First-principles data

WMnP2 [P63/mmc] by PBEsol => VRH-averaged elastic modulus E 337.0 GPa, C11 330.3 GPa, C12 116.0 GPa, C13 157.0 GPa, C33 383.5 GPa, C44 205.7 GPa
TiCoNi2 [P4/mmm], -2% biaxial strain in the (001) plane by r²SCAN+SOC => DOS near E_F (about ±0.2 eV) 0.419 states/eV per atom, highest spin moment of any atom 0.820 μB, largest single-atom μ_orb (magnitude) 0.029 μB
Cu3IrSc4 [P4/mmm] by HSE06 => C33 142.0 GPa, C44 60.86 GPa, isotropic Poisson ratio (VRH) 0.285, polycrystalline P-wave velocity 5.065 km s⁻¹, isotropic aggregate V_S 2.780 km s⁻¹, Debye characteristic temperature from elastic data 357.7 K
CdMg2Cl6 [C2/m] by HSE06+D3 => calculated lowest direct band-gap energy E_dir 5.757 eV
IrMn3 [Pm-3n] by PBEsol+DMFT (remark: not the ground state) => max. long-lived d moment (PM state) 3.633 μB, maximum instantaneous local moment of a d shell 3.786 μB
BiSbO4 (bismuth antimonate) [Cmmm] by SG4 => mean atomic volume 14.3 Å3/atom; vs lab value: BiSbO4 (C2/c): volume 12.86 Å³/atom (293 K, diffraction)
ZrCrN2 [C2/m], 120° spiral magnetic order by HSE06 => calculated band gap 0.00 eV
VSe2 [P63mc] by PBEsol+DMFT => max. long-lived d moment (PM state) 0.593 μB, maximum instantaneous local moment of a d shell 1.880 μB, mass enhancement factor 1.603